We ran PET-OMat-S (machine-learned potential) on monoclinic Ca2HfTiSb4 [#11] (2 + 2 superlattice) and found that its average volume per atom is 27.4 Å^3/atom.

When NiZr (Cmcm) is measured, the volume is 16.65 Å³/atom (diffraction). We ran PET-OMat-S (machine-learned potential) on NiZr [P21/m] and found that its average volume per atom is 16.7 Å^3/atom.

When tetragonal Fe3Co4Cu [#123] is calculated with PBEsol, the average volume per atom is 10.9 Å^3/atom.

When orthorhombic TaNbN2 [#25] (1 + 1 superlattice) is calculated with SevenNet-0 (machine-learned potential), the average volume per atom is 11.7 Å^3/atom.

In experiments on HfPd3 (P63/mmc), the volume is 15.57 Å³/atom (diffraction). We ran r2SCAN on cubic HfPd3 [#221] and found that its average volume per atom is 15.8 Å^3/atom.

When rhombohedral ZnHfO3 [#161] is calculated with SevenNet-0+D3(BJ) (machine-learned potential), the average volume per atom is 11.6 Å^3/atom.

When Pt3Al [Pm-3m] is calculated with PBEsol, the average volume per atom is 14.5 Å^3/atom.

When orthorhombic LaAgO3 [#40] is calculated with PBEsol, the average volume per atom is 14.6 Å^3/atom.

We ran r2SCAN on PdZnO2 [R-3m] and found that its average volume per atom is 11.5 Å^3/atom.

In experiments on ScSb (Fm-3m), the volume is 24.87 Å³/atom (diffraction). We ran MACE-MPA-0 (machine-learned potential) on hexagonal ScSb [#194] and found that its average volume per atom is 25.8 Å^3/atom.

When rhombohedral Hf2Au2InGa [#160] (1 + 1 superlattice) is calculated with SCAN, the average volume per atom is 20.6 Å^3/atom.

We ran r2SCAN on Cs3Cu2I [P4/mmm] and found that its average volume per atom is 43.6 Å^3/atom.

When tetragonal KNaNb2O6 [#123] (1 + 1 superlattice) is calculated with HSE06, the average volume per atom is 12.4 Å^3/atom.

When RhIn2 [P4/mmm] is calculated with PBEsol, the average volume per atom is 20.8 Å^3/atom.

We ran rMS-RPBEl on tetragonal Ti2RhAu3 [#99] and found that its average volume per atom is 16.1 Å^3/atom.

We ran WC on cubic NaSrHgBi [#216] and found that its average volume per atom is 29.7 Å^3/atom.